First-principles data

At the GGA-PBEsol level, AlZn2AgS2O2 (Fmm2, no. 42) (remark: doubtful: the gap is so narrow that the bands may be crossed or inverted) shows a calculated E_gap of 0.09 eV. At the HSE06 hybrid DFT level, Ga2Cu2SeS3 (C2, no. 5) shows a calculated E_gap of 1.94 eV. Experiment gives CuGaS1.5Se0.5 (alloy, I-42d) a band gap of 2.29 eV (experimental value quoted from Samanta). According to optPBE-vdW, LiAgSrGe2 (I-4m2, no. 119) (lattice fixed to that of SrAgCuGe2) has a calculated E_gap of 0.00 eV. According to r2SCAN+D4, In3Ga5P2As6 (R3m) (at 2 GPa) has a calculated E_gap of 0.48 eV. According to HSE06 hybrid DFT, Sr2SF2 (I4/mmm, no. 139) has a calculated E_gap of 4.67 eV. According to GGA-PBEsol, Zn5S2Se2Te (R3m, no. 160) has a calculated E_gap of 0.27 eV. According to DD-r2SCANH+SOC, PbIn2I6 (R3, no. 146) has a calculated E_gap of 2.16 eV. According to HSE06 hybrid DFT, ZnAgYLa (F-43m, no. 216) has a calculated E_gap of 0.00 eV. At the HSE06 hybrid DFT level, NbFr2SeCl5 (I4mm, no. 107) shows a calculated E_gap of 2.67 eV. At the AM05 level, rock-salt strontia (Fm-3m, no. 225) (at a pressure of 8 GPa) shows a calculated E_gap of 3.19 eV. In the lab, SrO (Fm-3m) at ambient pressure shows a band gap of 5.8 eV. According to HLE17, ZrTiSnTe6 (P3m1) has a calculated E_gap of 0.00 eV. According to HSE06 hybrid DFT, BiAlCdS (R3m, no. 160) has a calculated E_gap of 0.22 eV. At the r2SCAN meta-GGA level, B5N4Sb (Imm2) (on the lattice of B5N4As) shows a calculated E_gap of 0.00 eV. According to MS0, Hf3S3Se2Te (P3m1, no. 156) has a calculated E_gap of 0.00 eV. At the HSE06 hybrid DFT level, InAlZnZr (Pmmm, no. 47) shows a calculated E_gap of 0.00 eV. At the r2SCAN meta-GGA level, CuW3 (Immm, no. 71) shows a calculated E_gap of 0.00 eV. According to HSE06 hybrid DFT, zinc-blende germanium carbide has a calculated E_gap of 2.41 eV. At the HISS level, TaNbSi (Fmmm) shows a calculated E_gap of 0.00 eV. According to r2SCAN meta-GGA, SnNi2MnSc2 (P-3m1, no. 164) has a calculated E_gap of 0.00 eV. According to r2SCAN meta-GGA, ZrScAu2 (P4mm) has a calculated E_gap of 0.00 eV. At the HSE06 hybrid DFT level, Y3MgN (Pm-3m, no. 221) (-3% (001) biaxial strain) shows a calculated E_gap of 0.00 eV. At the r2SCAN+SOC level, AlGa6AsSb6 (Imm2, no. 44) ([100] axis strained uniaxially by +0.5%) shows a calculated E_gap of 0.40 eV. According to r2SCAN meta-GGA, PdCu4La (F-43m, no. 216) has a calculated E_gap of 0.00 eV. According to DFT-LDA, wurtzite CdS (P63mc) (+0.5% uniaxial strain along [1-100]) has a calculated E_gap of 0.87 eV. Measurements on unstrained CdS (P63mc) find a band gap of 2.4 eV (295 K).